| compound | space group | case | functional | remark | result | experiment |
|---|---|---|---|---|---|---|
| rhombohedral PbHg3S3Te | R3m, #160 | - | MACE-MPA-0 (machine-learned potential) | without LO-TO splitting | highest zone-center phonon 226 cm⁻¹ | - |
| trigonal LaScAg2Cd2As4 | P3m1, #156 | - | HSE06 hybrid DFT | - | density 6.764 g/cm³; mean distance to the nearest neighbour 2.744 Å; lattice constant a 4.326 Å; lattice constant c 27.99 Å; mean distance from the As site to its 7 nearest neighbours 2.829 Å | - |
| trigonal HfPt2S3Se3 | P3m1, #156 | - | SCAN+rVV10 | - | hole mass (harmonic mean over directions) 0.262 m_e | - |
| rock-salt GaTe | Fm-3m | +1% uniaxial strain along [110], other dimensions held | vdW-DF3-opt1 | - | density of states within about 0.2 eV of the Fermi level 0.413 states/eV per atom; mean Fermi velocity 11.12 10⁵ m/s | - |
| trigonal ordered In0.5Ga0.5As | P3m1, #156 | - | revPBE0 | - | calculated smallest direct gap 1.027 eV | In0.5Ga0.5As (alloy, F-43m): band gap = 0.72 eV (polycrystal, 300 K, direct, n = 5e16 to 2.5e18 cm-3, photoconductivity) |
| tetragonal MoCoSi | P4/nmm, #129 | - | DFT (PBEsol) | - | formation energy -0.47 eV per atom | - |
| MnZnF4 | P-1 | - | r2SCANh | not the ground state | magnetic moment 0.83 μB per atom | - |
| hexagonal chromium(II) sulfide | P63/mmc, #194 | - | HSE06 hybrid DFT | not the ground state | density of states within about 0.2 eV of the Fermi level 0.272 states/eV per atom; spin polarisation near the Fermi level 99.99 %; largest spin moment on one atom 3.807 μB | CrS (C2/c): ordered moment = 3.4 μB (for Cr, 77 K) |
| rhombohedral CsIrS2 | R3m, #160 | - | rVV10 | - | hole mass (harmonic mean over directions) 0.959 m_e | - |
| orthorhombic Cu2Ag6In | Immm, #71 | - | r2SCAN+rVV10 | - | formation energy 0.05 eV per atom | - |
| rhombohedral ordered AlAs0.4Sb0.6 | R3m, #160 | - | r2SCAN meta-GGA | - | electron effective mass 0.13 electron masses | - |
| alpha-NiMoO4 | C2/m | +0.8% biaxial strain in the (100) plane | DFT (PBEsol) | doubtful | hole mass (harmonic mean over directions) 3.414 m_e | - |
| RbFeCl3 | Pm-3m | - | MACE-MPA-0 (machine-learned potential) | - | volume 25.1 Å³ per atom | - |
| monoclinic Mg5ZnS4TeSe | Pm, #6 | - | PET-MAD-S 1.6 (machine-learned potential) | without LO-TO splitting | highest zone-center phonon 378 cm⁻¹ | - |
| tetragonal Co4AgRu5 | P4/mmm, #123 | under uniaxial strain of -2% in the [100] direction | SevenNet-0 (machine-learned potential) | - | energy relative to the unstrained cell 2.116 meV/atom; uniaxial stress, positive in tension -2.789 GPa | - |
| cubic molybdenum trichloride | Pm-3m, #221 | under an applied pressure of 1.5 GPa | SCAN | - | volume 26.4 Å³ per atom | MoCl3 (C2/c) at ambient pressure: volume = 22.32 Å³/atom (diffraction) |
| NiSi2P3 | Cc | - | BEEF-vdW | - | volume 17.6 Å³ per atom | - |
| orthorhombic VRuNiPt | Pmmm, #47 | - | MACE-MPA-0 (machine-learned potential) | - | formation energy -0.32 eV per atom | - |
| rhombohedral HfCuF6 | R-3, #148 | - | SevenNet-0 (machine-learned potential) | - | volume 15.2 Å³ per atom | - |
| cubic Rb2SiH6 | Fm-3m, #225 | -1% (111) biaxial strain | r2SCAN meta-GGA | - | hole mass (harmonic mean over directions) 1.438 m_e; energy relative to the unstrained cell 0.482 meV/atom; mean in-plane stress, positive in tension -0.407 GPa | - |
| triclinic C16H22O8 | P-1, #2 | - | PET-OMat-S+D3(BJ) (machine-learned potential) | without LO-TO splitting | highest zone-center phonon 3088 cm⁻¹ | - |
| rhombohedral La3Au2 | R-3c, #167 | - | r2SCAN+SOC | - | volume 29.8 Å³ per atom | - |
| trigonal ordered Mg0.25Cd0.25Zn0.5O | P3m1, #156 | - | DFT (PBEsol) | - | volume 12.9 Å³ per atom | - |
| cubic Ca2HfFeO6 | Fm-3m, #225 | - | DFT (PBEsol) | - | formation energy -2.71 eV per atom | - |